First-principles data

With PBE0, we obtain for AgBiPCl [Pmn2_1] (-0.75% axial strain in the [100] direction) a calculated E_gap of 1.59 eV.
With HSE06@PBE, we obtain for Ge3Si3N8 [P-6] (-1.5% isotropic strain within the (0001) plane) a calculated E_gap of 4.70 eV.
Calculations on Cs3YBr6 [Fm-3m] with PBE0 yield a calculated E_gap of 5.95 eV.
With PBEsol, we obtain for Pt3CoSi4 [P2_1/m] (+3% biaxial (010) strain at constant perpendicular cell length) a calculated E_gap of 0.00 eV.
Calculations on Sn2SSe3 [P3m1] (-1.5% isotropic strain within the (0001) plane) with HSE06@PBE yield a calculated E_gap of 1.10 eV.
With HSE03, we obtain for NbAs [I41md] (+3% biaxial strain in the (100) plane) a calculated E_gap of 0.00 eV. Experiment gives unstrained NbAs (I41md) a band gap of 0 eV (a metal, no gap).
Calculations on Zr2Ta2Si3Ge [Pm] with revPBE yield a calculated E_gap of 0.00 eV.
With PBE, we obtain for Cd2SeTe [P3m1] a calculated E_gap of 0.20 eV.
With PBEsol, we obtain for an isolated sheet of Sn2PtS2Se4 (under an in-plane biaxial strain of +0.8%) a calculated E_gap of 1.03 eV.
Calculations on YAlO3 [R-3c] (-1.5% isotropic strain within the (0001) plane) with HSE06@PBE yield a calculated E_gap of 7.04 eV.
Calculations on Pt3TeO6 [R3] with PBE yield a calculated E_gap of 0.00 eV.
Calculations on Rb2AgPO4 [P2_1/m] with PBEsol yield a calculated E_gap of 2.15 eV.
With HSE06@PBE, we obtain for HfSiO4 [F-43m] (-2.4% biaxial (001) strain at constant perpendicular cell length) a calculated E_gap of 6.43 eV. As measured, unstrained HfSiO4 (amorphous) has a band gap of 6.0 eV.
Calculations on Ge4SSe2Te [Pm] (+0.5% isotropic strain within the (001) plane) with rev-vdW-DF2 yield a calculated E_gap of 0.68 eV.
With r2SCAN, we obtain for SnGe3Si12 [R3m] (-0.75% isotropic strain within the (0001) plane) a calculated E_gap of 0.00 eV.
With GW (G₀W₀@PBE), we obtain for rock-salt LiH a calculated E_gap of 4.84 eV.